{"formula": "Cu2TlO2", "sg": "Imma", "xc": "HSE06+D3", "net magnetic moment μ [μ_B/atom]": 0.20}
{"formula": "IrB", "sg": "P63/mmc", "xc": "r2SCAN meta-GGA", "cell volume per atom [A^3/atom]": 10.9}
{"formula": "YLi2Si", "sg": "Cmcm", "xc": "DFT (PBE)", "cell volume per atom [A^3/atom]": 18.4}
{"formula": "CuNa2KO2", "sg": "Pnnm", "xc": "r2SCAN meta-GGA", "calculated bandgap energy [eV]": 2.15}
{"formula": "CsSrI3", "sg": "P4/mmm", "xc": "rev-vdW-DF2", "density [g/cc]": 4.27, "experimental value": "CsSrI3 (Cmcm): density 4.25 g/cm³ (single crystal, Eu-doped)"}
{"formula": "CdNa2GeS4", "sg": "Pc", "xc": "DFT (PBE)", "net magnetic moment μ [μ_B/atom]": 0.00}
{"formula": "NiSc2B6", "sg": "P2/m", "xc": "DFT (PBE)", "cell volume per atom [A^3/atom]": 9.2}
{"formula": "CsMoTc2As3", "sg": "P21/m", "xc": "r2SCAN+rVV10", "density [g/cc]": 6.10, "cohesion energy [eV/atom]": 4.58}
{"formula": "V3TaO6", "sg": "R3", "xc": "r2SCAN+U", "max. atomic moment [Bohr magnetons]": 2.07, "μ0M [T]": 0.22, "E(lowest non-FM order) − E(FM) [meV per magnetic atom]": -107}
{"formula": "BaMgAsH", "sg": "P63mc", "xc": "DFT (PBE)", "density [g/cc]": 4.19, "decomposition energy ΔEd (compound minus competing phases) [meV/atom]": 39, "cohesion energy [eV/atom]": 2.91}
{"formula": "Co9LaSi4", "sg": "I4/mcm", "xc": "r2SCAN meta-GGA", "cell volume per atom [A^3/atom]": 12.4}
{"formula": "CoFe3Ti4H", "sg": "I4mm", "xc": "r2SCAN meta-GGA", "calculated bandgap energy [eV]": 0.00}
{"formula": "CdBaS2", "sg": "Pnma", "xc": "G0W0@r2SCAN, before the exciton", "one-shot GW bandgap before subtracting the exciton binding energy [eV]": 3.02}
{"formula": "cubic spinel Fe2CoO4", "xc": "r2SCAN+U", "density [g/cc]": 5.16, "experimental value": "density 5.29 g/cm³ (spinel, X-ray density)"}
{"formula": "FeZnLa2O6", "sg": "P21/c", "xc": "r2SCAN+U", "net magnetic moment μ [μ_B/atom]": 0.40}
{"formula": "Os2TiZnBa4O12", "sg": "R-3m", "xc": "r2SCAN meta-GGA", "calculated bandgap energy [eV]": 0.53}
{"formula": "CaCeAs2O8", "sg": "I-4m2", "xc": "r2SCAN meta-GGA", "cell volume per atom [A^3/atom]": 13.5}
{"formula": "Co3Fe2", "sg": "Pnma", "xc": "DFT (PBE)", "ΔEf [eV/atom]": -0.02}
{"formula": "Co2NiO4", "sg": "Imma", "xc": "r2SCAN meta-GGA", "cell volume per atom [A^3/atom]": 9.2}
{"formula": "Cs2NiVF6", "sg": "Fm-3m", "xc": "r2SCAN+U", "cell volume per atom [A^3/atom]": 15.2}
{"formula": "Rb2Mn3O8Se2", "sg": "C2", "xc": "r2SCAN meta-GGA", "ΔEf [eV/atom]": -1.51}
{"formula": "TaCr2O6", "sg": "P21", "xc": "r2SCAN+U", "max. atomic moment [Bohr magnetons]": 2.17, "μ0M [T]": 0.62, "E(lowest non-FM order) − E(FM) [meV per magnetic atom]": 3.8}
{"formula": "MoSi3N4F4", "sg": "P-3", "xc": "r2SCAN+rVV10", "G [GPa]": 37, "E [GPa]": 93}
{"formula": "LiVN2", "sg": "Fdd2", "xc": "r2SCAN+rVV10", "density [g/cc]": 4.05, "cohesion energy [eV/atom]": 5.01}
{"formula": "Ga7Ni2Ce", "sg": "Cmcm", "xc": "r2SCAN meta-GGA", "remark": "the magnetic order is undecided", "max. atomic moment [Bohr magnetons]": 0.93, "μ0M [T]": 0.00, "magnitude of the spin polarization at the Fermi level [%]": 0.0, "E(lowest non-FM order) − E(FM) [meV per magnetic atom]": -1}
{"formula": "Co2OF3", "sg": "P21", "xc": "r2SCAN+U", "cell volume per atom [A^3/atom]": 11.0}
{"formula": "Ni5SiO8", "sg": "P-31m", "xc": "r2SCAN+U", "ΔEf [eV/atom]": -1.47}
{"formula": "CoI6", "sg": "P-421c", "xc": "r2SCAN+U", "calculated bandgap energy [eV]": 1.67}
{"formula": "MgIrIn2", "sg": "Cmcm", "xc": "r2SCAN meta-GGA", "density [g/cc]": 9.13, "cohesion energy [eV/atom]": 3.73, "DOS at EF [per eV per atom]": 0.30}
{"formula": "MoCrOF4", "sg": "P-1", "xc": "r2SCAN+U", "ΔEf [eV/atom]": -2.69}
{"formula": "BiSeI", "sg": "P3m1", "xc": "r2SCAN meta-GGA", "ΔEf [eV/atom]": -0.49, "experimental value": "BiSeI (Pnma): formation enthalpy -102.4 kJ/mol (powder, 298 K, EMF with an ionic-liquid electrolyte)"}
{"formula": "Ca4Se3Cl2", "sg": "C2/m", "xc": "r2SCAN+rVV10", "density [g/cc]": 3.13, "decomposition energy ΔEd (compound minus competing phases) [meV/atom]": 52, "cohesion energy [eV/atom]": 4.62}